Simulation summary

MnFePdNi3Pt2 (space group Amm2) was studied in PBE, where its mean atomic volume equals 13.2 Å³/atom. CoNiO3 (space group R3c) was studied in PBE, where its mean atomic volume equals 8.9 Å³/atom. Within r²SCAN, ZrHf2GeO8 (space group Pmm2) is found to have a mean atomic volume of 19.2 Å³/atom. Cr2AsSb (space group P-6m2) was studied in MACE-MPA-0 (machine-learned potential), where its mean atomic volume equals 18.5 Å³/atom. Au4Zn3Cd (space group R-3m) was studied in PET-MAD-S 1.6 (machine-learned potential), where its mean atomic volume equals 16.9 Å³/atom. SnS (space group Pnma) was studied in PET-OMat-S (machine-learned potential), where its mean atomic volume equals 25.7 Å³/atom. Experimentally, it has a volume of 24.31 Å³/atom (diffraction). Within PBE, H4FeO2Cl2 (space group C2/m) is found to have a mean atomic volume of 13.1 Å³/atom. Experimentally, it has a volume of 12.06 Å³/atom (diffraction). ZnCdGa4O8 (space group F-43m) was studied in LDA, where its mean atomic volume equals 10.7 Å³/atom. Fe4HfMnO8 (space group F-43m) was studied in PBE (remark: not the ground state), where its mean atomic volume equals 11.7 Å³/atom. Within LDA, YVAs4 (space group Pmn21) is found to have a mean atomic volume of 17.8 Å³/atom. Al4Sb3P (space group P-43m) was studied in PBE+D3(BJ), where its mean atomic volume equals 26.8 Å³/atom. Si4SnGe3 (space group P-43m) was studied in PBEsol, where its mean atomic volume equals 22.6 Å³/atom. pyrite-type IrTe2 was studied in PET-MAD-S 1.6 (machine-learned potential), where its mean atomic volume equals 23.2 Å³/atom. In the lab, IrTe2 (C2) shows a volume of 23.77 Å³/atom (100 K, diffraction). Si2CGe (space group Pmn21) was studied in PBEsol, where its mean atomic volume equals 14.7 Å³/atom. Within PET-OMat-S (machine-learned potential), RhCoCuNi (space group Pmm2) is found to have a mean atomic volume of 12.1 Å³/atom. Within PBEsol, MnRuP2 (space group Pmn21) is found to have a mean atomic volume of 12.1 Å³/atom. Si5C3 (space group P-43m) was studied in PBEsol, where its mean atomic volume equals 12.5 Å³/atom. Hf2GeSiO8 (space group C2/m) was studied in LDA, where its mean atomic volume equals 10.3 Å³/atom. LaNiSi2 (space group Cmcm) was studied in PBE, where its mean atomic volume equals 18.1 Å³/atom. Within SevenNet-0 (machine-learned potential), WN (space group P63mc) is found to have a mean atomic volume of 11.9 Å³/atom. In experiments on WN (P-6m2), the volume is 10.23 Å³/atom (diffraction). Within SevenNet-l3i5 (machine-learned potential), PdNiSi2 (space group Pmc21) is found to have a mean atomic volume of 13.6 Å³/atom. Within PBEsol, Ti3Ni3O8 (space group R-3m) is found to have a mean atomic volume of 10.3 Å³/atom. PdTe2 (space group Pa-3) was studied in PET-OMAD-S (machine-learned potential), where its mean atomic volume equals 23.8 Å³/atom. Measurements on PdTe2 (P-3m1) find a volume of 23.90 Å³/atom (113 K, diffraction). Within PBE+D3, AlInGa4As6 (space group C222) is found to have a mean atomic volume of 24.2 Å³/atom.